According to HSE12s, B4N2AsP [Pm] (at 4.5 GPa) has a volume of 9 Å³ per atom.

According to GGA-PBEsol, CsMg4P3 [P4/mmm, tetragonal] has a volume of 25 Å³ per atom.

According to r²SCAN, AuBa [R-3m, rhombohedral] has a volume of 42 Å³ per atom. Measurements on AuBa (Pnma) find a volume of 32.83 Å³/atom (diffraction).

According to WC, CGaZr2 [R3m, rhombohedral] has a volume of 17 Å³ per atom.

According to HSE, AlAu2 [P63/mmc, hexagonal] (remark: doubtful: it relaxed to a cell whose proportions differ from the given one's by over 8%) has a volume of 17 Å³ per atom.

At the optB86b-vdW level, B3 zinc monoxide (-1.6% [110] uniaxial strain) shows a volume of 12 Å³ per atom. Experimentally, unstrained ZnO (P63mc) has a volume of 11.90 Å³/atom (298 K, diffraction).

At the GGA-PBEsol level, ordered Ge0.5Sn0.5S0.5Te0.5 [C2/m, monoclinic] shows a volume of 25 Å³ per atom.

According to GGA-PBEsol, Ba3As2 [P-3m1] has a volume of 36 Å³ per atom.

At the GGA-PBEsol level, orthorhombic calcium metagermanate perovskite (-0.5% [001] uniaxial strain) shows a volume of 10 Å³ per atom. When unstrained CaGeO3 (Pnma) is measured, the volume is 10.32 Å³/atom (diffraction).

According to r²SCAN, ordered Sn0.375Si0.125Ge0.5 [Cm, monoclinic] (at 0.5 gigapascals) has a volume of 27 Å³ per atom.

According to r²SCAN, rhombohedral tetraaluminium tricarbide (biaxially strained by +1.5% in the (11-20) plane) has a volume of 12 Å³ per atom. Experimentally, unstrained Al4C3 (R-3m) has a volume of 11.42 Å³/atom (diffraction).

At the rVV10 level, NiAsTe [P3m1] shows a volume of 21 Å³ per atom.

According to GGA-PBEsol, Ba2Ca2P2O [I4/mmm] has a volume of 25 Å³ per atom.

At the r²SCAN level, In5As4Sb [I-4] shows a volume of 30 Å³ per atom.

According to GGA-PBEsol, CrInRu2 [R-3m, rhombohedral] (remark: not the ground state) has a volume of 14 Å³ per atom.

At the HISS level, CsTaF3 [Pm-3m] shows a volume of 16 Å³ per atom.